Simulation summary

GaSe2 [P-1, #2] | r²SCAN+rVV10 | shear modulus 14 GPa | Young's modulus 35 GPa
Co6Si2B [P-62m, #189] | r²SCAN+DMFT at 600 K with a fixed double counting | magnetic ions' share of the states at the poorer edge of the gap by DMFT, taken as 0 if there is no gap or a wide band sets it 0.00 % | mean lasting moment of the Co atoms by DMFT 0.33 μB
chalcopyrite MgSiAs2 [I-42d] | AFQMC on cohesion (with the RPA's size correction) | cohesive energy by AFQMC 3.46 eV per atom | share of the cohesive energy that comes from correlation 46 %
Sc4Ni3Si [Pmm2, #25] | r2SCAN | net moment 0.00 μB/atom
H5As3O10 [P-1] | r²SCAN+rVV10 | energy of formation -1.20 eV/atom; vs expt.: (As2O5)3(H2O)5 (phase not stated): formation enthalpy -1007.5 kcal/mol, or -1.2136 eV/atom (298 K)
alpha-Li3AlH6 | HSE06 | computed least direct gap 4.91 eV
CaMnC [P4/nmm, #129], double counting: fixed, kelvin: 600 | r²SCAN+DMFT at 600 K with a fixed double counting, paramagnetic | paramagnet's gap by DMFT 0.0 eV | largest instantaneous local moment along one axis by DMFT 1.96 μB
TiAsTe [Immm, #71] | revTPSS | volume 19.7 Å³/atom; vs expt.: volume 20.00 Å³/atom (153 K, diffraction)